{"formula": "Hf4Pt3NiGe4", "sg": "R3m, rhombohedral", "xc": "GGA-PBEsol", "V/N [A^3/atom]": 18.4}
{"formula": "CdSbSnI", "sg": "Pmmn", "case": "at 1 GPa", "xc": "DFT-LDA", "V/N [A^3/atom]": 28.4}
{"formula": "TaNbP2", "sg": "Pc", "case": "+1.5% biaxial strain in the (001) plane", "xc": "DFT-LDA", "V/N [A^3/atom]": 15.6}
{"formula": "La3Si2N3O4", "sg": "Immm", "xc": "PET-OMAD-S (machine-learned potential)", "V/N [A^3/atom]": 11.9}
{"formula": "ZrSi3O8", "sg": "P2/m", "xc": "PET-MAD-S 1.6+D3(BJ) (machine-learned potential)", "V/N [A^3/atom]": 8.9}
{"formula": "ordered Sn0.25Ge0.75Se", "sg": "Pm, monoclinic", "xc": "rev-vdW-DF2", "V/N [A^3/atom]": 24.5}
{"formula": "Ni4N", "sg": "P-43m", "case": "+2% biaxial strain in the (001) plane", "xc": "GGA-PBE", "V/N [A^3/atom]": 10.8}
{"formula": "Ga4C", "sg": "R-3m, rhombohedral", "case": "biaxially strained by -0.5% in the (0001) plane", "xc": "r²SCAN", "V/N [A^3/atom]": 18.4}
{"formula": "Ba2CaTa3O9", "sg": "P4/mmm, tetragonal", "xc": "MACE-MPA-0 (machine-learned potential)", "V/N [A^3/atom]": 13.7}
{"formula": "Lu2FeO4", "sg": "Cmce, orthorhombic", "xc": "PBE+U", "V/N [A^3/atom]": 12.6}
{"formula": "Al3As2Sb", "sg": "I-4m2, tetragonal", "xc": "PET-OMAD-S (machine-learned potential)", "V/N [A^3/atom]": 24.9}
{"formula": "La3Pt2", "sg": "R-3, rhombohedral", "xc": "r²SCAN", "V/N [A^3/atom]": 27.9}
{"formula": "YScN2", "sg": "P4/mmm, tetragonal", "xc": "GGA-PBEsol", "V/N [A^3/atom]": 12.8}
{"formula": "Mn2Fe2CoNi3", "sg": "P4mm, tetragonal", "case": "under 20 GPa", "xc": "SevenNet-0 (machine-learned potential)", "V/N [A^3/atom]": 10.0}
{"formula": "ScBiO3", "sg": "R32", "xc": "MACE-MPA-0 (machine-learned potential)", "V/N [A^3/atom]": 14.4, "lab value": "ScBiO3 (C2): volume 13.73 Å³/atom (diffraction)"}
{"formula": "CuInHfTiO6", "sg": "R3", "xc": "SevenNet-l3i5 (machine-learned potential)", "V/N [A^3/atom]": 12.2}
{"formula": "ZrO2", "sg": "P42/nmc", "xc": "PET-OMat-S (machine-learned potential)", "V/N [A^3/atom]": 11.6, "lab value": "volume 11.13 Å³/atom (diffraction)"}
{"formula": "LiNbO3-type manganese metatitanate", "xc": "GGA-PBEsol", "V/N [A^3/atom]": 10.4, "lab value": "MnTiO3 (R-3): volume 10.89 Å³/atom (diffraction)"}
{"formula": "berndtite (stannic sulfide)", "sg": "P-3m1, trigonal", "case": "biaxially strained by -1.2% in the (0001) plane", "xc": "r²SCAN+D3(BJ)", "V/N [A^3/atom]": 22.6}
{"formula": "MnFeC2O6", "sg": "R-3, rhombohedral", "case": "biaxially strained by +1.5% in the (0001) plane", "xc": "PET-OMat-S (machine-learned potential)", "V/N [A^3/atom]": 10.6}
{"formula": "GaAlO3", "sg": "R32, rhombohedral", "xc": "PET-OMat-S (machine-learned potential)", "V/N [A^3/atom]": 9.4}
{"formula": "Cd5Hg2SeTe6", "sg": "Imm2, orthorhombic", "case": "biaxially strained by +3% in the (001) plane", "xc": "r²SCAN", "V/N [A^3/atom]": 34.9}
{"formula": "niobium(IV) sulfide (NbS2)", "sg": "P6_3/mmc, hexagonal", "case": "under 8 GPa", "xc": "PBE+D3(BJ)", "V/N [A^3/atom]": 16.8}
{"formula": "HfSnSSe3", "sg": "P3m1", "xc": "PET-OMAD-S+D3(BJ) (machine-learned potential)", "V/N [A^3/atom]": 22.8}